DFT results

Q: What does SCAN+rVV10 give for In2Pb2O5 (#123)?
A: The directional harmonic mean hole mass ⟨1/mh*⟩⁻¹ is 0.917 m_0.

Task: estimate the DD-RSH-CAM result for S (sulfur) (#20) (+0.75% biaxial strain in the (001) plane).
Answer: calculated Eg 3.52 eV
Experiment gives unstrained S (Fddd) a band gap of 2.6 eV (300 K).

Q: What does r²SCAN give for KLi2F3 (Immm)?
A: The calculated smallest direct gap is 8.216 eV.

Q: What does HSE06+D3(BJ) give for Bi2Cu2O2SSe (#99) (+2.4% uniaxial strain along [001], other dimensions held)?
A: The calculated Eg is 1.39 eV.
In experiments on unstrained BiCuOS0.5Se0.5 (alloy, P4/nmm), the band gap is 0.89 eV (infrared diffuse reflectance).

Task: estimate the EAM (force field) result for Al3Cu2Ta3 (#156) (remark: without LO-TO splitting).
Answer: top zone-centre optical mode 258 cm⁻¹

Q: What does HISS give for AuLaO2 (#166) (at 12 GPa)?
A: The calculated smallest direct gap is 3.972 eV.

Q: What does GGA-PBEsol give for AgPt4Ca (#216)?
A: The average DOS within approximately ±0.2 eV of the Fermi level is 0.576 states/eV per atom, the VRH shear modulus G is 74.48 GPa, the Young's modulus (Voigt–Reuss–Hill average) is 195.3 GPa, the elastic stiffness c11 is 248.4 GPa, the elastic stiffness c12 is 134.5 GPa and the elastic stiffness c44 is 89.13 GPa.

Q: What does r²SCAN give for Bi2ScNaO6 (#146) (+1.5% biaxial strain in the (0001) plane) (remark: doubtful)?
A: The average ε∞ is 6.048 and the long-wavelength index of refraction (isotropic average) is 2.459.

Q: What does GGA-PBEsol give for GaHg3La4 (#166)?
A: The K0 is 57 GPa.

Task: estimate the r2SCAN+D3(BJ)-ATM result for GaFrO2 (#122).
Answer: total (electronic + ionic) dielectric constant 12.6

Q: What does vdW-DF-C09 give for CsSbS2 (#166)?
A: The electron effective mass is 0.22 m_0.

Q: What does GGA-PBEsol give for InZrY (#194) (on the lattice of ScZrIn)?
A: The ρλ along the c-axis is 6.346 10⁻¹⁶ Ω m².

Q: What does r²SCAN give for D019 AlLa3?
A: The ΔHf is -0.27 eV/atom.

Task: estimate the PET-OMat-S (machine-learned potential) result for chalcopyrite magnesium silicon phosphide (+2% uniaxial strain along [100]).
Answer: average lattice thermal conductivity at 300 K 17.20 W/(m K), lattice thermal conductivity perpendicular to the c axis at 300 K 17.79 W/(m K), κL,c(300 K) 16.01 W/(m K) and direction-averaged lattice contribution to the thermal conductivity at 300 K with every element isotopically pure 17.52 W/(m K)

Task: estimate the PET-OMat-S (machine-learned potential) result for AuGaSe2 (P42/m) (+2% biaxial strain in the (110) plane) (remark: without LO-TO splitting).
Answer: top zone-centre optical mode 265 cm⁻¹

Task: estimate the GGA-PBEsol result for NiCu2Pt (P4/mmm) (remark: without LO-TO splitting).
Answer: top zone-centre optical mode 254 cm⁻¹

Q: What does HSE give for Pb6S3Se2Te (#156)?
A: The average volume per atom is 36.1 Å3/atom.

Task: estimate the r²SCAN result for Cs2NiF6 (cesium hexafluoronickelate(IV)) (#225) (remark: without LO-TO splitting).
Answer: top zone-centre optical mode 639 cm⁻¹

Task: estimate the PET-OMat-S+D3(BJ) (machine-learned potential) result for Ga7As4Sb3 (#160).
Answer: average volume per atom 25.4 Å3/atom

Q: What does r²SCAN give for Tl3SbS3 (#8) (on the lattice of In3SbS3)?
A: The mean nearest-neighbour distance is 2.562 Å and the mean bond length between the Tl site and its 4 nearest neighbours is 2.651 Å.

Task: estimate the GGA-PBEsol result for Al2Ti6N (#164).
Answer: lowest zone-center optical phonon frequency (negative if imaginary) 105.5 cm⁻¹

Q: What does HSE03 give for ordered SnS0.25Te0.75 (#12)?
A: The average volume per atom is 30.1 Å3/atom.

Q: What does DFT-LDA give for CoB (cobalt monoboride) (#63)?
A: The average volume per atom is 7.4 Å3/atom.
Experimentally, CoB (Pnma) has a volume of 7.86 Å³/atom (diffraction).

Q: What does HSE give for Ga2Ag3Ca (#65) (+1% biaxial strain in the (001) plane)?
A: The average DOS within approximately ±0.2 eV of the Fermi level is 0.279 states/eV per atom, the strain-induced change in total energy is 1.633 meV atom⁻¹ and the mean biaxial stress (tension positive) is 1.262 GPa.

Task: estimate the optPBE-vdW result for Cs2SrPb2Se4 (C2/m) (-1.5% biaxial strain in the (001) plane).
Answer: calculated smallest direct gap 1.169 eV

Task: estimate the PET-OMAD-S (machine-learned potential) result for CsCl-type InPd.
Answer: vL (polycrystal) 4.029 km s⁻¹, polycrystalline transverse sound velocity 1.825 km s⁻¹ and θD from elastic constants 237.6 K

Task: estimate the r²SCAN result for Fr5HBr4 (#87).
Answer: lattice constant a 11.54 Å, c-axis lattice parameter 7.376 Å, mass per unit volume 4.856 g cm⁻³, mean nearest-neighbour distance 3.519 Å and mean Fr–neighbor distance (6 nearest neighbors) 3.668 Å

Task: estimate the rMS-RPBEl result for CaLi4P2 (R-3m).
Answer: electron effective mass 0.44 m_0

Task: estimate the r2SCAN+D3(BJ) result for PtZr2S6 (#164).
Answer: electron effective mass 0.63 m_0

Task: estimate the PET-OMAD-S (machine-learned potential) result for In4PAsBi2 (#111).
Answer: elastic stiffness c44 22.55 GPa, ν (Hill average) 0.329, vL (polycrystal) 3.266 km s⁻¹, polycrystalline transverse sound velocity 1.650 km s⁻¹ and θD from elastic constants 173.5 K

Task: estimate the r²SCAN result for CdZn2HgSSe3 (#8) (+1.5% biaxial strain in the (001) plane, other dimensions held).
Answer: strain-induced change in total energy 4.480 meV atom⁻¹ and mean biaxial stress (tension positive) 1.859 GPa

Q: What does r²SCAN give for Cu2AgAsO4 (#121)?
A: The average volume per atom is 12.5 Å3/atom.